Relaxed structures from a DFT study of interstitial Fe in Si (Fd-3m)

They can include metastable forms and reference structures, such as a clean host or a free molecule. Learned potentials proposed many of the starting structures, and made any amorphous part.

A periodic cell (FeSi54, charge -1, net moment 1 μB), relaxed in r2SCAN with forces of up to 0.36 eV/Å left:
55
Lattice="8.1665 -8.1665 0 8.1665 0 8.1665 0 -8.1665 8.1665" pbc="T T T"
Si 7.487 -6.129 2.032
Si 4.76 -3.407 2.014
Si 2.039 -0.686 2.016
Si 8.839 -10.201 3.385
Si 6.082 -7.527 3.36
Si 3.408 -4.771 3.383
Fe 7.491 -6.125 4.586
Si 7.477 -8.842 4.736
Si 4.765 -6.133 4.737
Si 10.2 -6.123 4.735
Si 2.041 -3.404 4.728
Si 7.486 -3.417 4.737
Si 4.758 -0.688 4.73
Si 8.845 -12.933 6.098
Si 6.118 -10.205 6.112
Si 11.564 -10.213 6.095
Si 3.403 -7.497 6.11
Si 8.835 -7.476 6.146
Si 6.128 -4.782 6.147
Si 10.209 -8.857 7.429
Si 4.753 -3.401 7.431
Si 7.483 -11.578 7.457
Si 4.765 -8.845 7.471
Si 2.035 -6.128 7.456
Si 7.483 -6.128 7.479
Si 12.931 -6.131 7.457
Si 10.198 -3.412 7.472
Si 7.481 -0.681 7.457
Si 8.842 -15.655 8.835
Si 6.125 -12.94 8.837
Si 11.573 -12.934 8.811
Si 3.399 -10.213 8.829
Si 8.843 -10.204 8.81
Si 14.287 -10.222 8.811
Si 6.124 -7.487 8.844
Si 11.555 -7.49 8.809
Si 8.839 -4.771 8.843
Si 10.221 -11.555 10.146
Si 12.908 -8.868 10.145
Si 7.487 -8.863 10.18
Si 4.75 -6.123 10.178
Si 10.212 -6.136 10.179
Si 7.476 -3.397 10.18
Si 8.884 -12.897 11.527
Si 14.284 -12.932 11.547
Si 11.566 -10.212 11.546
Si 8.844 -7.494 11.547
Si 11.557 -15.655 11.552
Si 6.123 -10.225 11.553
Si 12.924 -11.573 12.905
Si 10.202 -8.857 12.904
Si 7.481 -6.129 12.897
Si 14.285 -15.66 14.266
Si 11.557 -12.932 14.28
Si 8.843 -10.223 14.28

A periodic cell (FeSi128, net moment 2 μB), relaxed in r2SCAN with forces of up to 0.12 eV/Å left:
129
Lattice="10.8887 -10.8887 0 10.8887 0 10.8887 0 -10.8887 10.8887" pbc="T T T"
Si 10.205 -8.845 2.043
Si 7.488 -6.128 2.041
Si 4.76 -3.403 2.045
Si 2.04 -0.683 2.044
Si 11.567 -12.928 3.409
Si 8.845 -10.208 3.403
Si 6.125 -7.486 3.403
Si 3.404 -4.766 3.409
Si 10.206 -11.567 4.769
Si 7.485 -8.847 4.765
Si 12.931 -8.843 4.767
Si 4.766 -6.126 4.77
Si 10.206 -6.126 4.767
Si 2.042 -3.402 4.766
Si 7.49 -3.401 4.766
Si 4.752 -0.691 4.752
Si 11.571 -15.651 6.13
Si 8.846 -12.935 6.127
Si 14.289 -12.931 6.131
Si 6.125 -10.207 6.128
Si 11.572 -10.208 6.128
Si 3.398 -7.486 6.127
Si 8.845 -7.487 6.129
Si 6.125 -4.759 6.128
Si 10.207 -14.294 7.491
Si 7.486 -11.571 7.487
Si 12.932 -11.568 7.491
Si 4.761 -8.847 7.487
Si 10.209 -8.848 7.488
Si 15.646 -8.846 7.487
Si 2.038 -6.126 7.492
Si 7.485 -6.123 7.488
Si 12.931 -6.127 7.485
Si 4.764 -3.4 7.491
Si 10.205 -3.4 7.484
Si 7.487 -0.685 7.488
Si 14.291 -15.653 8.848
Si 6.125 -12.933 8.848
Si 11.568 -12.929 8.848
Si 3.4 -10.208 8.848
Si 8.845 -10.207 8.848
Si 6.125 -7.487 8.848
Si 11.57 -7.487 8.849
Si 8.845 -4.76 8.848
Si 11.56 -18.372 8.851
Si 8.849 -15.66 8.85
Si 17.01 -12.922 8.85
Si 14.3 -10.212 8.851
Si 10.213 -17.008 10.214
Si 7.488 -14.295 10.208
Si 12.929 -14.291 10.208
Si 4.765 -11.568 10.208
Si 10.207 -11.569 10.209
Si 15.647 -11.575 10.215
Si 12.933 -8.851 10.207
Si 2.039 -8.845 10.207
Si 7.486 -8.847 10.211
Si 18.374 -8.846 10.218
Si 4.764 -6.126 10.209
Si 10.205 -6.126 10.208
Si 15.639 -6.112 10.223
Si 7.482 -3.399 10.208
Si 12.93 -3.404 10.213
Si 10.221 -0.693 10.223
Si 11.572 -21.092 11.574
Si 8.852 -18.371 11.564
Si 14.291 -18.376 11.569
Si 17.014 -15.653 11.569
Si 6.128 -15.649 11.575
Si 11.571 -15.649 11.574
Si 3.404 -12.928 11.569
Si 8.845 -12.929 11.569
Si 14.287 -12.933 11.574
Si 19.731 -12.933 11.574
Si 6.125 -10.207 11.573
Si 11.567 -10.207 11.569
Si 17.009 -10.212 11.563
Si 8.845 -7.487 11.574
Si 14.288 -7.49 11.574
Si 11.566 -4.766 11.569
Si 12.93 -17.016 12.931
Si 10.205 -14.291 12.931
Si 15.655 -14.292 12.931
Si 7.488 -11.568 12.934
Si 12.929 -11.566 12.931
Si 18.371 -11.567 12.93
Si 10.206 -8.851 12.934
Si 4.765 -8.844 12.934
Si 15.655 -8.849 12.93
Si 7.483 -6.126 12.934
Si 12.931 -6.122 12.932
Si 10.21 -3.402 12.932
Si 14.286 -21.091 14.29
Si 11.568 -18.374 14.293
Si 17.011 -18.372 14.3
Si 8.847 -15.654 14.292
Si 14.287 -15.649 14.29
Si 19.731 -15.648 14.29
Si 6.129 -12.934 14.29
Si 11.572 -12.933 14.289
Si 17.013 -12.929 14.293
Si 8.849 -10.211 14.3
Si 14.293 -10.208 14.293
Si 11.572 -7.49 14.289
Si 15.648 -17.008 15.648
Si 10.213 -11.573 15.649
Si 7.485 -8.848 15.648
Si 10.219 -6.114 15.641
Si 12.929 -14.291 15.657
Si 18.37 -14.293 15.655
Si 15.653 -11.568 15.655
Si 12.929 -8.85 15.655
Si 16.994 -21.115 16.997
Si 14.298 -18.37 17.011
Si 19.753 -18.357 16.997
Si 11.567 -15.654 17.016
Si 17.01 -15.66 17.012
Si 8.849 -12.922 17.011
Si 14.292 -12.929 17.016
Si 11.561 -10.21 17.011
Fe 18.374 -19.73 18.356
Si 18.373 -17.01 18.377
Si 15.654 -14.294 18.373
Si 12.927 -11.567 18.373
Si 10.212 -8.849 18.377
Si 14.287 -15.649 19.733
Si 11.572 -12.934 19.733
Si 19.753 -21.114 19.758
Si 16.994 -18.357 19.757

A periodic cell (FeSi128, charge +1, net moment 3 μB), relaxed in r2SCAN:
129
Lattice="10.8887 -10.8887 0 10.8887 0 10.8887 0 -10.8887 10.8887" pbc="T T T"
Si 10.201 -8.848 2.04
Si 7.487 -6.135 2.039
Si 2.049 -0.684 2.049
Si 4.759 -3.392 2.053
Si 11.569 -12.93 3.404
Si 8.845 -10.207 3.404
Si 6.127 -7.488 3.405
Si 3.404 -4.765 3.406
Si 10.208 -11.569 4.763
Si 7.486 -8.848 4.767
Si 12.922 -8.846 4.762
Si 4.765 -6.126 4.764
Si 10.208 -6.125 4.764
Si 2.042 -3.403 4.763
Si 7.488 -3.412 4.761
Si 4.742 -0.695 4.759
Si 11.577 -15.646 6.138
Si 8.843 -12.925 6.124
Si 14.284 -12.938 6.138
Si 6.123 -10.209 6.124
Si 11.563 -10.205 6.125
Si 3.407 -7.49 6.124
Si 8.847 -7.485 6.124
Si 6.128 -4.769 6.125
Si 10.205 -14.284 7.484
Si 7.485 -11.566 7.487
Si 12.923 -11.567 7.484
Si 4.767 -8.848 7.487
Si 10.204 -8.846 7.487
Si 15.635 -8.828 7.498
Si 2.05 -6.128 7.485
Si 7.487 -6.128 7.487
Si 12.928 -6.126 7.487
Si 4.766 -3.411 7.485
Si 10.21 -3.406 7.488
Si 7.5 -0.716 7.493
Si 8.853 -15.652 8.85
Si 6.124 -12.928 8.845
Si 3.405 -10.209 8.845
Si 8.848 -10.21 8.848
Si 6.123 -7.484 8.848
Si 11.566 -7.486 8.845
Si 8.848 -4.766 8.845
Si 11.577 -18.367 8.854
Si 14.291 -15.653 8.851
Si 11.569 -12.93 8.85
Si 17.006 -12.939 8.854
Si 14.29 -10.215 8.85
Si 10.211 -17.013 10.205
Si 7.486 -14.287 10.204
Si 12.93 -14.292 10.209
Si 4.764 -11.568 10.208
Si 10.208 -11.57 10.209
Si 15.651 -11.573 10.204
Si 2.048 -8.849 10.208
Si 7.486 -8.847 10.204
Si 12.925 -8.847 10.205
Si 18.368 -8.841 10.181
Si 4.763 -6.125 10.209
Si 10.208 -6.125 10.208
Si 7.487 -3.409 10.208
Si 12.927 -3.399 10.213
Si 15.606 -6.079 10.275
Si 10.236 -0.709 10.264
Si 17.013 -10.211 11.55
Si 11.584 -21.086 11.586
Si 8.848 -18.376 11.55
Si 14.29 -18.371 11.57
Si 11.569 -15.653 11.566
Si 17.009 -15.651 11.569
Si 6.138 -15.634 11.59
Si 3.404 -12.928 11.568
Si 8.85 -12.933 11.569
Si 14.291 -12.931 11.566
Si 19.725 -12.946 11.586
Si 6.126 -10.207 11.565
Si 11.571 -10.213 11.569
Si 8.846 -7.487 11.565
Si 14.272 -7.5 11.59
Si 11.567 -4.765 11.568
Si 12.927 -17.012 12.929
Si 10.21 -14.295 12.928
Si 15.65 -14.289 12.929
Si 7.485 -11.569 12.925
Si 12.932 -11.572 12.929
Si 18.374 -11.563 12.929
Si 4.763 -8.848 12.925
Si 10.208 -8.847 12.925
Si 15.662 -8.849 12.928
Si 7.487 -6.125 12.924
Si 12.918 -6.121 12.942
Si 10.211 -3.411 12.938
Si 14.29 -21.087 14.292
Si 11.564 -18.371 14.286
Si 17.002 -18.363 14.282
Si 8.851 -15.659 14.285
Si 19.725 -15.652 14.292
Si 14.288 -15.65 14.287
Si 6.135 -12.927 14.298
Si 11.572 -12.935 14.286
Si 17.009 -12.926 14.286
Si 8.86 -10.22 14.284
Si 14.297 -10.213 14.285
Si 11.565 -7.496 14.298
Si 15.647 -17.01 15.646
Si 10.215 -11.577 15.646
Si 7.485 -8.847 15.616
Si 12.939 -8.85 15.649
Si 10.222 -6.103 15.648
Si 12.931 -14.292 15.652
Si 18.373 -14.284 15.65
Si 15.653 -11.569 15.652
Si 17.01 -21.115 16.993
Si 14.287 -18.367 17.002
Si 19.753 -18.372 16.992
Si 11.57 -15.653 17.011
Si 17.005 -15.65 17.002
Si 8.859 -12.94 17
Si 14.292 -12.931 17.011
Si 11.578 -10.22 17
Fe 18.372 -19.73 18.433
Si 18.355 -16.998 18.387
Si 15.654 -14.29 18.375
Si 12.933 -11.571 18.376
Si 10.242 -8.862 18.382
Si 19.799 -21.161 19.744
Si 14.284 -15.645 19.73
Si 11.569 -12.929 19.733
Si 16.938 -18.3 19.771

A periodic cell (FeSi54, charge +2, net moment 4 μB), relaxed in HSE06 with forces of up to 0.10 eV/Å left:
55
Lattice="8.1665 -8.1665 0 8.1665 0 8.1665 0 -8.1665 8.1665" pbc="T T T"
Si 7.479 -6.128 2.044
Si 4.76 -3.408 2.044
Si 1.985 -0.737 2.001
Si 8.839 -10.216 3.44
Si 6.122 -7.482 3.406
Si 3.407 -4.767 3.407
Si 7.479 -8.836 4.758
Si 4.765 -6.125 4.752
Si 10.182 -6.123 4.765
Si 2.053 -3.409 4.757
Si 7.477 -3.412 4.756
Si 4.766 -0.706 4.764
Si 8.857 -12.912 6.144
Si 6.144 -10.2 6.144
Si 11.555 -10.207 6.141
Si 3.408 -7.48 6.115
Si 8.847 -7.501 6.142
Si 6.12 -4.769 6.115
Si 7.494 -11.563 7.488
Si 10.201 -8.855 7.49
Si 4.762 -8.837 7.469
Si 2.053 -6.127 7.47
Si 7.477 -6.122 7.466
Si 12.932 -6.124 7.511
Si 4.767 -3.41 7.466
Si 10.148 -3.354 7.545
Si 7.535 -0.74 7.545
Si 8.851 -15.621 8.849
Si 11.555 -12.914 8.836
Si 3.434 -10.203 8.848
Si 6.142 -7.501 8.836
Si 11.555 -7.501 8.848
Si 6.14 -12.915 8.852
Si 8.846 -10.21 8.856
Si 14.257 -10.22 8.856
Si 8.836 -4.799 8.855
Si 10.207 -11.566 10.199
Si 7.49 -8.848 10.199
Si 12.933 -8.837 10.21
Si 4.76 -6.129 10.152
Si 10.219 -6.122 10.211
Si 7.519 -3.371 10.178
Si 11.532 -15.691 11.489
Si 14.311 -12.91 11.532
Si 8.847 -12.918 11.554
Si 6.137 -10.209 11.554
Si 11.558 -10.204 11.554
Si 8.851 -7.497 11.555
Si 12.929 -11.528 12.935
Si 10.217 -8.838 12.922
Si 7.527 -6.127 12.936
Fe 12.907 -14.314 12.982
Si 14.367 -15.708 14.336
Si 11.516 -12.853 14.336
Si 8.846 -10.209 14.254

A periodic cell (FeSi54, charge +1, net moment 3 μB), relaxed in HSE06:
55
Lattice="8.1665 -8.1665 0 8.1665 0 8.1665 0 -8.1665 8.1665" pbc="T T T"
Si 7.476 -6.119 2.035
Si 4.769 -3.412 2.035
Si 2.02 -0.7 2.032
Si 8.847 -10.209 3.428
Si 6.121 -7.483 3.401
Si 3.405 -4.768 3.401
Si 7.478 -8.842 4.758
Si 4.764 -6.125 4.755
Si 10.179 -6.105 4.767
Si 2.049 -3.41 4.758
Si 7.485 -3.403 4.76
Si 4.782 -0.71 4.765
Si 8.848 -12.924 6.13
Si 6.131 -10.208 6.13
Si 11.561 -10.211 6.131
Si 3.404 -7.485 6.121
Si 8.844 -7.495 6.13
Si 6.123 -4.766 6.121
Si 7.489 -11.566 7.477
Si 10.204 -8.851 7.478
Si 4.764 -8.844 7.473
Si 2.045 -6.125 7.473
Si 7.482 -6.126 7.473
Si 12.929 -6.126 7.458
Si 4.763 -3.407 7.472
Si 10.168 -3.362 7.55
Si 7.525 -0.719 7.549
Si 6.126 -12.929 8.828
Si 11.56 -12.921 8.84
Si 8.847 -10.21 8.844
Si 6.134 -7.496 8.841
Si 11.566 -7.491 8.83
Si 8.859 -15.629 8.863
Si 3.426 -10.195 8.864
Si 14.267 -10.221 8.862
Si 8.835 -4.788 8.862
Si 10.205 -11.567 10.194
Si 7.489 -8.851 10.193
Si 12.925 -8.839 10.203
Si 4.764 -6.125 10.165
Si 10.217 -6.131 10.202
Si 7.507 -3.382 10.195
Si 11.553 -15.669 11.548
Si 14.308 -12.916 11.546
Si 8.842 -12.917 11.557
Si 6.138 -10.213 11.556
Si 11.555 -10.205 11.557
Si 8.851 -7.502 11.557
Si 12.912 -11.543 12.932
Si 10.209 -8.847 12.928
Si 7.515 -6.144 12.932
Fe 12.933 -14.289 12.971
Si 14.365 -15.729 14.323
Si 11.492 -12.855 14.325
Si 8.846 -10.208 14.29

A periodic cell (FeSi54, net moment 2 μB), relaxed in HSE06:
55
Lattice="8.1665 -8.1665 0 8.1665 0 8.1665 0 -8.1665 8.1665" pbc="T T T"
Si 7.487 -6.122 2.042
Si 4.767 -3.401 2.043
Si 2.028 -0.694 2.026
Si 8.846 -10.21 3.415
Si 6.125 -7.486 3.406
Si 3.402 -4.765 3.405
Si 7.483 -8.847 4.763
Si 4.764 -6.126 4.76
Si 10.197 -6.119 4.753
Si 2.044 -3.405 4.763
Si 7.484 -3.403 4.757
Si 4.769 -0.687 4.754
Si 8.844 -12.929 6.129
Si 6.126 -10.215 6.129
Si 11.568 -10.204 6.129
Si 3.402 -7.487 6.127
Si 8.849 -7.488 6.128
Si 6.125 -4.765 6.127
Si 7.488 -11.569 7.482
Si 4.767 -8.847 7.479
Si 10.207 -8.847 7.481
Si 2.044 -6.122 7.48
Si 7.484 -6.129 7.48
Si 12.932 -6.124 7.505
Si 4.76 -3.405 7.479
Si 10.194 -3.391 7.499
Si 7.498 -0.695 7.499
Si 8.847 -10.208 8.845
Si 8.848 -15.643 8.85
Si 6.131 -12.923 8.853
Si 11.565 -12.928 8.851
Si 3.413 -10.208 8.85
Si 14.279 -10.211 8.851
Si 6.127 -7.491 8.851
Si 11.563 -7.493 8.853
Si 8.845 -4.775 8.851
Si 10.205 -11.566 10.197
Si 7.489 -8.85 10.196
Si 12.927 -8.849 10.21
Si 4.764 -6.125 10.192
Si 10.207 -6.129 10.208
Si 7.497 -3.392 10.193
Si 11.549 -15.67 11.553
Si 8.85 -12.921 11.567
Si 14.309 -12.916 11.554
Si 6.132 -10.202 11.568
Si 11.561 -10.216 11.569
Si 8.843 -7.496 11.568
Fe 12.931 -14.284 12.9
Si 12.926 -11.563 12.921
Si 10.21 -8.848 12.924
Si 7.497 -6.13 12.921
Si 14.309 -15.67 14.323
Si 11.55 -12.915 14.324
Si 8.846 -10.209 14.285

A periodic cell (FeSi54, charge -1, net moment 1 μB), relaxed in HSE06:
55
Lattice="8.1665 -8.1665 0 8.1665 0 8.1665 0 -8.1665 8.1665" pbc="T T T"
Si 7.502 -6.117 2.018
Si 4.775 -3.39 2.025
Si 2.055 -0.661 2.021
Si 8.862 -10.196 3.389
Si 6.135 -7.475 3.39
Si 3.414 -4.752 3.401
Si 7.499 -8.835 4.736
Si 4.773 -0.661 4.748
Si 4.776 -6.115 4.75
Si 10.19 -6.139 4.758
Si 2.053 -3.389 4.75
Si 7.502 -3.394 4.751
Si 8.859 -12.917 6.125
Si 6.155 -10.179 6.136
Si 11.581 -10.195 6.123
Si 3.415 -7.478 6.124
Si 8.843 -7.491 6.136
Si 6.135 -4.755 6.125
Si 7.499 -11.562 7.473
Si 4.773 -8.835 7.472
Si 10.224 -8.836 7.471
Si 2.058 -6.109 7.47
Si 7.497 -6.109 7.474
Si 12.938 -6.108 7.462
Si 4.769 -3.397 7.471
Si 10.225 -3.396 7.46
Si 7.497 -0.669 7.467
Si 8.862 -15.641 8.833
Si 6.134 -12.922 8.841
Si 11.578 -12.921 8.84
Si 3.41 -10.198 8.84
Si 8.839 -10.176 8.84
Si 14.299 -10.2 8.833
Si 6.156 -7.495 8.841
Si 11.585 -7.473 8.839
Si 8.861 -4.748 8.84
Si 10.203 -11.548 10.152
Si 7.498 -8.836 10.205
Si 12.943 -8.843 10.188
Si 4.793 -6.123 10.15
Si 10.22 -6.113 10.193
Si 7.493 -3.388 10.187
Si 11.583 -15.644 11.559
Si 8.847 -12.919 11.559
Fe 11.591 -12.931 11.617
Si 14.313 -12.921 11.562
Si 6.134 -10.199 11.572
Si 11.578 -10.194 11.56
Si 8.861 -7.474 11.572
Si 12.973 -11.531 12.928
Si 10.222 -8.844 12.917
Si 7.493 -6.111 12.919
Si 14.301 -15.64 14.285
Si 11.58 -12.921 14.274
Si 8.859 -10.199 14.287

A periodic cell (FeSi54, charge +4), relaxed in HSE06 with forces of up to 0.12 eV/Å left:
55
Lattice="8.1665 -8.1665 0 8.1665 0 8.1665 0 -8.1665 8.1665" pbc="T T T"
Si 7.477 -6.128 2.048
Si 4.76 -3.411 2.048
Si 2.006 -0.717 2.021
Si 8.847 -10.209 3.425
Si 6.121 -7.483 3.385
Si 3.406 -4.769 3.385
Si 7.477 -8.839 4.77
Si 4.764 -6.125 4.773
Si 10.198 -6.122 4.779
Si 2.051 -3.412 4.771
Si 7.48 -3.407 4.778
Si 4.767 -0.687 4.783
Si 8.849 -12.915 6.134
Si 6.141 -10.207 6.133
Si 11.551 -10.21 6.133
Si 3.409 -7.482 6.109
Si 8.843 -7.503 6.133
Si 6.119 -4.769 6.11
Si 7.499 -11.557 7.498
Si 10.195 -8.859 7.499
Si 4.761 -8.841 7.491
Si 2.051 -6.128 7.49
Si 7.477 -6.123 7.49
Si 12.931 -6.126 7.478
Si 4.766 -3.41 7.49
Si 10.164 -3.363 7.543
Si 7.529 -0.725 7.544
Si 8.853 -15.63 8.836
Si 6.139 -12.917 8.818
Si 11.556 -12.917 8.845
Si 3.423 -10.204 8.836
Si 8.846 -10.209 8.844
Si 14.268 -10.216 8.838
Si 6.138 -7.5 8.845
Si 11.555 -7.5 8.818
Si 8.838 -4.789 8.838
Si 10.202 -11.562 10.208
Si 7.493 -8.853 10.209
Si 12.934 -8.838 10.214
Si 4.762 -6.127 10.211
Si 10.217 -6.122 10.213
Si 7.521 -3.368 10.189
Si 11.533 -15.687 11.521
Si 8.847 -12.914 11.537
Si 14.326 -12.899 11.523
Si 6.14 -10.207 11.538
Si 11.554 -10.21 11.537
Si 8.847 -7.502 11.538
Si 10.214 -8.843 12.944
Fe 12.932 -14.285 12.951
Si 12.923 -11.562 12.95
Si 7.497 -6.133 12.95
Si 14.35 -15.711 14.313
Si 11.511 -12.873 14.311
Si 8.847 -10.209 14.253

A periodic cell (FeSi54, charge -2), relaxed in HSE06 with forces of up to 0.29 eV/Å left:
55
Lattice="8.1665 -8.1665 0 8.1665 0 8.1665 0 -8.1665 8.1665" pbc="T T T"
Si 7.492 -6.108 2.024
Si 4.773 -3.381 2.018
Si 2.081 -0.626 2.039
Si 8.868 -10.186 3.38
Si 6.127 -7.492 3.385
Si 3.414 -4.753 3.393
Si 10.171 -6.094 4.73
Si 7.483 -3.386 4.744
Si 4.757 -0.62 4.727
Si 7.507 -8.834 4.759
Si 4.775 -6.124 4.752
Si 2.052 -3.383 4.753
Si 8.859 -12.925 6.125
Si 6.148 -10.196 6.132
Si 11.591 -10.182 6.116
Si 3.407 -7.493 6.12
Si 8.874 -7.466 6.116
Si 6.131 -4.755 6.13
Si 12.921 -6.096 7.438
Si 10.233 -3.403 7.438
Si 7.517 -11.551 7.487
Si 4.785 -8.834 7.476
Si 10.215 -8.841 7.472
Si 2.075 -6.1 7.49
Si 7.499 -6.123 7.474
Si 4.747 -3.414 7.492
Si 7.488 -0.671 7.482
Si 8.86 -15.634 8.839
Si 6.126 -12.92 8.825
Si 3.402 -10.192 8.831
Si 14.29 -10.213 8.844
Si 11.588 -7.478 8.83
Si 8.863 -4.747 8.829
Si 11.583 -12.934 8.902
Si 8.883 -10.207 8.872
Si 6.145 -7.48 8.853
Si 4.829 -6.111 10.132
Si 10.192 -11.586 10.17
Si 12.911 -8.876 10.206
Si 7.507 -8.843 10.196
Si 10.217 -6.12 10.185
Si 7.487 -3.406 10.203
Si 11.587 -15.547 11.56
Fe 11.653 -12.955 11.617
Si 8.846 -12.914 11.57
Si 14.269 -12.921 11.572
Si 11.574 -10.277 11.582
Si 6.121 -10.176 11.566
Si 8.859 -7.483 11.568
Si 12.993 -11.532 12.925
Si 10.224 -8.872 12.901
Si 7.484 -6.106 12.902
Si 11.58 -12.913 14.213
Si 14.304 -15.636 14.286
Si 8.846 -10.199 14.287

A periodic cell (FeSi54, charge -2, net moment 2 μB), relaxed in HSE06 with forces of up to 0.19 eV/Å left:
55
Lattice="8.1665 -8.1665 0 8.1665 0 8.1665 0 -8.1665 8.1665" pbc="T T T"
Si 7.495 -6.116 2.017
Si 4.773 -3.394 2.022
Si 2.059 -0.661 2.016
Si 8.859 -10.188 3.389
Si 6.138 -7.483 3.394
Si 3.414 -4.751 3.414
Si 7.501 -8.837 4.732
Si 4.778 -6.119 4.749
Si 2.048 -3.385 4.749
Si 7.495 -3.4 4.749
Si 4.769 -0.663 4.745
Si 10.189 -6.14 4.753
Si 8.86 -12.915 6.134
Si 6.158 -10.177 6.138
Si 11.579 -10.195 6.129
Si 3.416 -7.477 6.131
Si 8.843 -7.495 6.136
Si 6.132 -4.758 6.134
Si 7.498 -11.557 7.469
Si 4.777 -8.837 7.465
Si 10.221 -8.837 7.465
Si 2.059 -6.106 7.471
Si 7.498 -6.113 7.467
Si 12.934 -6.105 7.462
Si 4.766 -3.398 7.469
Si 10.228 -3.398 7.46
Si 7.495 -0.67 7.464
Si 8.86 -15.64 8.837
Si 6.137 -12.921 8.842
Si 11.576 -12.917 8.848
Si 3.413 -10.194 8.841
Si 8.829 -10.166 8.842
Si 14.297 -10.2 8.839
Si 6.165 -7.506 8.839
Si 11.581 -7.476 8.841
Si 8.857 -4.748 8.84
Si 4.799 -6.123 10.143
Si 10.201 -11.55 10.154
Si 7.496 -8.836 10.2
Si 12.938 -8.839 10.185
Si 10.22 -6.109 10.191
Si 7.498 -3.388 10.185
Si 11.589 -15.646 11.558
Si 8.839 -12.919 11.56
Fe 11.62 -12.948 11.613
Si 14.318 -12.921 11.561
Si 6.13 -10.2 11.575
Si 11.573 -10.191 11.56
Si 8.86 -7.472 11.575
Si 12.974 -11.526 12.923
Si 10.223 -8.84 12.915
Si 7.496 -6.105 12.917
Si 14.301 -15.639 14.286
Si 11.581 -12.92 14.277
Si 8.856 -10.2 14.286

A periodic cell (FeSi54, charge +3, net moment 5 μB), relaxed in HSE06:
55
Lattice="8.1665 -8.1665 0 8.1665 0 8.1665 0 -8.1665 8.1665" pbc="T T T"
Si 7.477 -6.122 2.047
Si 4.765 -3.414 2.046
Si 1.985 -0.737 2.003
Si 8.842 -10.212 3.436
Si 6.121 -7.479 3.396
Si 3.409 -4.769 3.397
Si 7.477 -8.834 4.768
Si 4.765 -6.125 4.77
Si 10.18 -6.121 4.766
Si 2.055 -3.411 4.768
Si 7.481 -3.407 4.763
Si 4.768 -0.711 4.766
Si 8.854 -12.917 6.133
Si 6.138 -10.201 6.134
Si 11.558 -10.21 6.134
Si 3.404 -7.484 6.11
Si 8.846 -7.497 6.134
Si 6.123 -4.765 6.111
Si 7.491 -11.565 7.492
Si 10.204 -8.852 7.494
Si 4.761 -8.84 7.483
Si 2.049 -6.127 7.483
Si 7.479 -6.123 7.481
Si 12.931 -6.125 7.495
Si 4.766 -3.408 7.482
Si 10.151 -3.356 7.545
Si 7.536 -0.737 7.545
Si 8.849 -15.624 8.848
Si 6.137 -12.919 8.838
Si 11.555 -12.915 8.832
Si 3.43 -10.207 8.847
Si 8.846 -10.209 8.84
Si 6.139 -7.501 8.833
Si 11.558 -7.497 8.837
Si 14.262 -10.215 8.853
Si 8.84 -4.796 8.853
Si 10.204 -11.564 10.208
Si 7.491 -8.852 10.208
Si 12.93 -8.833 10.213
Si 4.762 -6.126 10.168
Si 10.221 -6.126 10.214
Si 7.528 -3.363 10.18
Si 11.528 -15.697 11.495
Si 14.322 -12.898 11.522
Si 6.138 -10.214 11.55
Si 11.556 -10.2 11.547
Si 8.854 -7.501 11.548
Si 8.842 -12.916 11.551
Si 12.926 -11.529 12.934
Si 10.213 -8.843 12.931
Si 7.524 -6.131 12.936
Fe 12.91 -14.312 12.967
Si 14.37 -15.717 14.336
Si 11.509 -12.849 14.335
Si 8.846 -10.21 14.262

A periodic cell (FeSi54, charge +2, net moment 2 μB), relaxed in HSE06:
55
Lattice="8.1665 -8.1665 0 8.1665 0 8.1665 0 -8.1665 8.1665" pbc="T T T"
Si 7.477 -6.122 2.041
Si 4.765 -3.412 2.041
Si 2.024 -0.696 2.046
Si 8.845 -10.209 3.42
Si 6.122 -7.483 3.393
Si 3.406 -4.769 3.394
Si 7.478 -8.842 4.76
Si 4.764 -6.126 4.758
Si 10.177 -6.098 4.777
Si 2.048 -3.41 4.759
Si 7.488 -3.401 4.77
Si 4.789 -0.717 4.773
Si 8.853 -12.924 6.123
Si 6.132 -10.206 6.125
Si 11.561 -10.217 6.125
Si 3.404 -7.484 6.111
Si 8.841 -7.495 6.124
Si 6.122 -4.766 6.109
Si 7.49 -11.568 7.479
Si 10.205 -8.852 7.479
Si 4.76 -8.843 7.476
Si 2.046 -6.129 7.478
Si 7.481 -6.12 7.476
Si 12.927 -6.123 7.464
Si 4.769 -3.408 7.478
Si 10.16 -3.353 7.569
Si 7.528 -0.723 7.566
Si 6.127 -12.927 8.823
Si 11.556 -12.918 8.83
Si 8.846 -10.209 8.832
Si 6.139 -7.5 8.829
Si 11.565 -7.493 8.823
Si 8.862 -15.63 8.859
Si 3.426 -10.19 8.86
Si 14.267 -10.224 8.86
Si 8.831 -4.789 8.858
Si 10.202 -11.564 10.195
Si 7.492 -8.853 10.195
Si 12.927 -8.839 10.21
Si 4.765 -6.126 10.162
Si 10.218 -6.128 10.207
Si 7.503 -3.387 10.208
Si 11.563 -15.662 11.546
Si 8.839 -12.913 11.546
Si 14.3 -12.925 11.545
Si 6.143 -10.219 11.544
Si 11.551 -10.203 11.547
Si 8.856 -7.505 11.545
Si 12.906 -11.54 12.941
Si 10.208 -8.848 12.936
Si 7.52 -6.152 12.94
Fe 12.93 -14.286 12.997
Si 14.372 -15.737 14.312
Si 11.482 -12.843 14.319
Si 8.845 -10.206 14.283
